Calculated properties

Compound	Symmetry	Case	Method	Theoretical smallest valence-to-conduction band gap at the same k-point [eV]	experimental value
hexagonal LiO	P63/mmc	-1% biaxial strain in the (11-20) plane	r2SCAN	2.888	unstrained LiO (P63/mmc): optical gap = 3.0 eV (powder, 295 K, UV/Vis diffuse reflectance)
In2GaAlP4	R3m, no. 160	-	HSE06	1.779	-